| compound | symmetry | method | lattice constant a [angstrom] | c [angstrom] | expt. |
|---|---|---|---|---|---|
| Sr-åkermanite (Sr2MgSi2O7) | P-421m | r2SCAN+D4 | 7.992 | 5.148 | a = 8.011, c = 5.164 Å (295 K, powder XRD) |